{"compound": "MnLi₂N₂", "space_group": "#164", "system": "+0.75% uniaxial strain along [1-100]", "method": "PBEsol", "frequency of the lowest Γ-point optical mode (negative values denote imaginary frequencies) [cm-1]": 307.6}
{"compound": "K4CdP2", "space_group": "R-3m", "system": "+3% uniaxial strain along [0001], other dimensions held", "method": "LDA", "frequency of the lowest Γ-point optical mode (negative values denote imaginary frequencies) [cm-1]": 56.41}
{"compound": "Rh₂Th", "space_group": "#194", "method": "PBEsol", "frequency of the lowest Γ-point optical mode (negative values denote imaginary frequencies) [cm-1]": 63.36}
{"compound": "InZnScO₄", "space_group": "#160", "method": "MACE-MPA-0 (machine-learned potential)", "frequency of the lowest Γ-point optical mode (negative values denote imaginary frequencies) [cm-1]": 52.65}
{"compound": "6H-CdI2", "space_group": "P-3m1", "system": "-1.5% biaxial strain in the (0001) plane", "method": "PBE+D3(BJ)", "frequency of the lowest Γ-point optical mode (negative values denote imaginary frequencies) [cm-1]": 13.44}
{"compound": "TiSi₃C₄", "space_group": "#156", "method": "SevenNet-0 (machine-learned potential)", "frequency of the lowest Γ-point optical mode (negative values denote imaginary frequencies) [cm-1]": 116.7}
{"compound": "Sr3PSb", "space_group": "Pmm2", "method": "PET-OMAD-S (machine-learned potential)", "frequency of the lowest Γ-point optical mode (negative values denote imaginary frequencies) [cm-1]": 61.28}
{"compound": "Pd8Ge3Si", "space_group": "Pmm2", "method": "MACE-MPA-0 (machine-learned potential)", "frequency of the lowest Γ-point optical mode (negative values denote imaginary frequencies) [cm-1]": -79.65}
{"compound": "PbYPS", "space_group": "#123", "system": "-1.2% biaxial strain in the (001) plane", "method": "PBE", "frequency of the lowest Γ-point optical mode (negative values denote imaginary frequencies) [cm-1]": 62.09}
{"compound": "rutile GeO₂", "space_group": "#136", "system": "at 5 GPa", "method": "PET-OMat-S (machine-learned potential)", "frequency of the lowest Γ-point optical mode (negative values denote imaginary frequencies) [cm-1]": 122.1}
{"compound": "Zr₃C₂", "space_group": "#194", "method": "PET-MAD-S 1.6 (machine-learned potential)", "frequency of the lowest Γ-point optical mode (negative values denote imaginary frequencies) [cm-1]": -27.32}
{"compound": "LiScVS4", "space_group": "P2/m", "method": "SevenNet-l3i5 (machine-learned potential)", "frequency of the lowest Γ-point optical mode (negative values denote imaginary frequencies) [cm-1]": -51.86}
{"compound": "ordered AlP₀.₅As₀.₅", "space_group": "#156", "method": "r2SCAN+D4", "frequency of the lowest Γ-point optical mode (negative values denote imaginary frequencies) [cm-1]": 66.47}
{"compound": "cubic ZrBaO₃", "system": "at 1.5 GPa", "method": "PBE", "frequency of the lowest Γ-point optical mode (negative values denote imaginary frequencies) [cm-1]": 89.46, "mean high-frequency relative permittivity": 4.867, "long-wavelength index of refraction (isotropic average)": 2.206, "double refraction (ne − no)": 0.000, "lab value": "ZrBaO3 (Pm-3m) at ambient pressure: electronic permittivity 4"}
{"compound": "ordered Ta₀.₅Nb₀.₅C", "space_group": "#187", "method": "LDA", "frequency of the lowest Γ-point optical mode (negative values denote imaginary frequencies) [cm-1]": 210.0}
{"compound": "GaSe", "system": "two-dimensional structure", "method": "LDA", "frequency of the lowest Γ-point optical mode (negative values denote imaginary frequencies) [cm-1]": 57.58}
{"compound": "TlErSe₂", "space_group": "#166", "method": "PBEsol", "frequency of the lowest Γ-point optical mode (negative values denote imaginary frequencies) [cm-1]": 46.03}
{"compound": "Si2N2O", "space_group": "Cmc21", "system": "+1% uniaxial strain along [001]", "method": "PBEsol", "frequency of the lowest Γ-point optical mode (negative values denote imaginary frequencies) [cm-1]": 168.4, "mean high-frequency relative permittivity": 3.389, "long-wavelength index of refraction (isotropic average)": 1.841, "lab value": "unstrained Si2N2O (Cmc21): refractive index 1.855 (at 589 nm, middle principal value)"}
{"compound": "GaSc₂YN₄", "space_group": "#139", "method": "PBEsol", "frequency of the lowest Γ-point optical mode (negative values denote imaginary frequencies) [cm-1]": -153.7}
{"compound": "LuLiK₂Cl₆", "space_group": "#166", "method": "WC", "frequency of the lowest Γ-point optical mode (negative values denote imaginary frequencies) [cm-1]": -52.00}
{"compound": "CrW₂O₉", "space_group": "#65", "method": "PBE", "frequency of the lowest Γ-point optical mode (negative values denote imaginary frequencies) [cm-1]": -656.0}
{"compound": "WS₂", "system": "two-dimensional structure, +3% biaxial strain in its plane", "method": "revPBE", "frequency of the lowest Γ-point optical mode (negative values denote imaginary frequencies) [cm-1]": 274.2}
{"compound": "K₄SbTaO₆", "space_group": "#143", "system": "-4.5% uniaxial strain along [0001], other dimensions held", "method": "PBE", "frequency of the lowest Γ-point optical mode (negative values denote imaginary frequencies) [cm-1]": 60.76}
{"compound": "LiPZr₂O₆", "space_group": "#123", "method": "MACE-MPA-0 (machine-learned potential)", "frequency of the lowest Γ-point optical mode (negative values denote imaginary frequencies) [cm-1]": -392.3}